Calculated properties

ZrBrCl (space group P21/m) / HSE06+D3 / calculated smallest direct gap: 0.917 eV / directionally averaged hole effective mass (harmonic mean): 0.916 m0
monoclinic In₃GaP₂Sb₂ (space group Pm) / optB88-vdW / DOS within ~0.4 eV of E_F: 0.120 states/eV per atom
H₄NCl phase III / vdW-DF3-opt2 / average volume per atom: 9 A^3/atom
Ba2NH (space group R3m), neutral H vacancy, 28-atom cell / PBEsol / M_tot per cell: 1 Bohr magnetons / maximum site-projected spin moment: 0.019 Bohr magnetons
NiCuIn4 (space group P4/mmm) / PBEsol / K_0: 84 GPa
tetragonal SrCuZnGe₂ (100) surface (space group P4/nmm), thickness t = 4.3 Å / PBEsol (remark: doubtful) / work function φ: 3.7 eV
triclinic AlGaTe₅ (space group P1) / rVV10 (remark: doubtful: it relaxed to a cell whose proportions differ from the given one's by over 8%) / Al₂Te₅–Ga₂Te₅ mixing energy (C2/m endmembers as reference): 0.879 meV/atom
orthorhombic Cd₆STe₅ (space group C222), point defect As_{Te} (site 1 of 3), 1/20 substitution / LDA (remark: doubtful: it includes the strain energy of another functional's geometry) / substitution energy: 1.2 eV
Fe2PtNi (space group I-4m2), (100) surface, 3.7 Å film / vdW-DF2 / DOS within ~0.2 eV of E_F: 1.004 states/eV per atom / spin polarisation near the Fermi level: -59.35 % / maximum site-projected spin moment: 3.084 Bohr magnetons
MgTi2Ni3 (space group P4/mmm) / OFR2 / DOS within ~0.4 eV of E_F: 0.908 states/eV per atom
Pd3Al (space group I4/mcm), neutral C interstitial, 32-atom cell, Al-rich / PET-MAD-S 1.6 (machine-learned potential) / formation energy: 1.4 eV
rhombohedral In₄Bi₃SbO₈ (space group R3̄m) / SevenNet-0 (machine-learned potential) / K_0: 101 GPa
cubic ReO₃ (space group Pm3̄m) / SCAN+rVV10 / DOS within ~0.4 eV of E_F: 0.230 states/eV per atom
Sr2Zn3O5 (space group Immm) / vdW-DF3-opt1 / directionally averaged hole effective mass (harmonic mean): 1.247 m0
monoclinic Pb₃CdS₂Te₂ (space group Pm), point defect Ag_{Cd}, 1/4 substitution / r2SCAN+rVV10 / calculated width of the largest electronic gap close to E_F: 0.431 eV / calculated gap between the highest occupied and lowest unoccupied levels: 0.000 eV
orthorhombic AuCu₄ (010) surface (space group Immm), thickness t = 3.5 Å / BEEF-vdW (remark: doubtful) / DOS within ~0.2 eV of E_F: 0.320 states/eV per atom
cubic VCrIrSi (space group F4̄3m) / vdW-DF-C09 / DOS within ~0.2 eV of E_F: 0.418 states/eV per atom / Fermi velocity averaged over the Fermi surface: 2.447 10⁵ m/s
monoclinic AsP (space group P2₁/m), 2D form, 4 monolayers / HSE06+D3(BJ) / calculated smallest direct gap: 0.977 eV [experiment: bulk P0.5As0.5 (alloy, Cmce): band gap = 0.26 eV (absorption edge from polarised infrared reflection)]
monoclinic InGa₃AsSb₃ (space group Pm) / LC-ωPBE (remark: doubtful) / calculated width of the largest electronic gap close to E_F: 3.756 eV / calculated gap between the highest occupied and lowest unoccupied levels: 3.756 eV
tetragonal SrMnP (space group P4/nmm), neutral point defect Oᵢ, simulation box of 24 atoms / PBEsol+DMFT / largest screened d-shell local moment in the paramagnetic phase: 1.869 Bohr magnetons / maximum equal-time d-shell moment: 2.554 Bohr magnetons
tetragonal Mn₇PdN₂ (space group P4/mmm), point defect C_{N}, 1/8 substitution / PBEsol (remark: doubtful) / DOS within ~0.4 eV of E_F: 0.940 states/eV per atom / spin polarisation near the Fermi level: -19.28 % / M_tot per cell: 26.66 Bohr magnetons / maximum site-projected spin moment: 2.909 Bohr magnetons
trigonal BaTiSe₃ (112̄0) surface (space group P3m1), thickness t = 4.5 Å / MS2 (remark: doubtful: it includes the strain energy of another functional's geometry) / surface energy σ: 0.0 J m⁻²
tetragonal ThRuSi₃ (100) surface (space group I4mm), thickness t = 6.3 Å / HSE06 / work function φ: 4.0 eV
rhombohedral CrGaB₂O₆ (space group R3̄) / HSE06 / calculated width of the largest electronic gap close to E_F: 5.043 eV / calculated gap between the highest occupied and lowest unoccupied levels: 5.043 eV / maximum site-projected spin moment: 2.890 Bohr magnetons